B3 aluminium phosphide, ε_biax = -1% in the (001) plane
functional: DFT (PBEsol)
mean atomic volume: 20 Å³ per atom

KMgSb (P4/nmm)
functional: PET-OMAD-S (machine-learned potential)
mean atomic volume: 31 Å³ per atom
experiment: volume = 31.65 Å³/atom (diffraction)